compound & space group & method & average volume per atom [Å³/atom] & measured \\
\hline
orthorhombic MnNi$_5$ & Cmmm & DFT (r2SCAN) & 11.0 & - \\
triclinic NbI$_3$BrCl & P$\bar{1}$ & r2SCAN+rVV10 & 34.8 & - \\
orthorhombic RbPaVO$_4$ & Imma & r2SCAN+U & 16.5 & - \\
orthorhombic Fe$_2$Si$_3$ & Pbcn & DFT (r2SCAN) & 11.7 & - \\
rhombohedral Sc$_2$NbC$_2$ & R$\bar{3}$m & DFT (r2SCAN) & 14.7 & - \\
orthorhombic Sr$_3$PbSe$_4$ & Pmmm & r2SCAN+rVV10 & 30.1 & - \\
NaPbRhF6 & P42nm & DFT (r2SCAN) & 15.6 & - \\
tetragonal Zr$_4$Mn & I4/m & DFT (r2SCAN) & 21.1 & - \\
cubic MnPuF$_6$ & Fm$\bar{3}$m & r2SCAN+U & 19.3 & - \\
CaLaGaAl & F-43m & DFT (r2SCAN) & 26.2 & - \\
NiAu2Zn3 & P4/mmm & DFT (r2SCAN) & 14.3 & - \\
monoclinic ordered ScIrGa$_{0.5}$Al$_{1.5}$ & Cm & DFT (r2SCAN) & 17.1 & - \\
Ni3Ru2Ir4 & C2/m & DFT (r2SCAN) & 12.9 & - \\
rhombohedral Ba$_2$Pd$_6$ZnP & R$\bar{3}$m & DFT (r2SCAN) & 21.1 & - \\
orthorhombic Nd$_2$MoN$_4$ & Fddd & DFT (r2SCAN) & 16.3 & - \\
orthorhombic GeS & Fddd & DFT (r2SCAN) & 21.5 & GeS (Pnma): volume = 20.48 Å³/atom (diffraction) \\
monoclinic Ca$_2$PdGe & P2$_1$/m & DFT (r2SCAN) & 24.9 & - \\
Cs2OsCl4F2 & I4/mmm & r2SCAN+rVV10 & 27.2 & - \\
monoclinic LaMoO$_4$F & C2/m & DFT (r2SCAN) & 18.6 & - \\
V3O5F & Pc & r2SCAN+U & 10.2 & - \\
monoclinic Ra$_2$LaTaO$_6$ & C2/m & DFT (r2SCAN) & 16.8 & - \\
rhombohedral Sc$_4$NiIr$_2$Zn & R$\bar{3}$m & DFT (r2SCAN) & 16.8 & - \\
orthorhombic BaIrSn$_2$ & Cmcm & DFT (r2SCAN) & 26.8 & - \\
Sr4Pt2Ag & Cm & DFT (r2SCAN) & 31.8 & - \\
cubic La$_3$MgCo & Pm$\bar{3}$m & DFT (r2SCAN) & 31.3 & - \\
orthorhombic Cs$_5$Cu$_3$I$_2$Cl$_6$ & Cmcm & r2SCAN+rVV10 & 32.5 & volume = 33.86 Å³/atom (300 K, diffraction) \\
Ca2Ag6P5 & I4/mmm & DFT (r2SCAN) & 19.0 & - \\
monoclinic LiTlSrCl$_4$ & P2$_1$/m & r2SCAN+rVV10 & 26.4 & - \\
tetragonal LuOI & P4/nmm & r2SCAN+rVV10 & 22.5 & volume = 22.80 Å³/atom (293 K, diffraction) \\
trigonal Sc$_9$Mg$_3$O$_2$ & P$\bar{3}$m1 & DFT (r2SCAN) & 19.9 & - \\
monoclinic Mg$_2$InBi$_2$ & P2$_1$/m & r2SCAN+rVV10 & 27.7 & - \\
rhombohedral Pt$_3$Zn$_4$ & R$\bar{3}$m & DFT (r2SCAN) & 15.3 & - \\